Formula	Symmetry	Case	measured	Functional	Remark	Result
orthorhombic CGe3Si3Sn	Pmm2	neutral Ge_Sn, 32-atom cell, from the pure elements	-	HSE06 hybrid DFT	doubtful: it includes the strain energy of another functional's geometry	ΔEf -0.57 eV
Ru5Rh2Al7	P2/m	-	-	HSE06 hybrid DFT	-	electronic density of states near the Fermi level (within about 0.4 eV) 0.386 states/eV per atom
GeLa3N	-	(100) thin film, about 10 Å thick (on the ordered crystal's own axes), with Gd for the outermost La	-	r2SCAN meta-GGA	-	net magnetic moment μ 1.06 Bohr magnetons per atom
orthorhombic Mg2O7SrTi2	Imm2	neutral V_O (next to 2 Ti), 24-atom cell	-	r2SCAN+D3(BJ)	-	calculated largest energy gap near the Fermi level 1.889 eV; calculated HOMO-LUMO gap 0.342 eV
orthorhombic tantalum pentoxide	Cmmm	Au_Ta, 1 in 8	undoped Ta2O5 (Amm2): band gap = 4.0 eV (powder, diffuse reflectance)	DD-r2SCANH	-	calculated largest energy gap near the Fermi level 2.648 eV; calculated HOMO-LUMO gap 2.648 eV
orthorhombic Co3GeMn2	Cmmm	-	-	vdW-DF2	-	net magnetic moment μ 1.51 Bohr magnetons per atom
monoclinic Ag2In2SSe3	C2	-	-	HSE06 hybrid DFT	-	ρ 5.422 g/cm³; mean NN distance 2.550 Å; lattice parameter along the a axis 13.18 Å; b-axis length 6.130 Å; unit-cell edge length c 6.075 Å; lattice parameter β (conventional cell) 117.0 degrees
Ti2CoNi2Si4	P3m1	(11-20) surface, 5.8 Å film	-	r2SCAN+rVV10	-	electronic density of states near the Fermi level (within about 0.2 eV) 0.547 states/eV per atom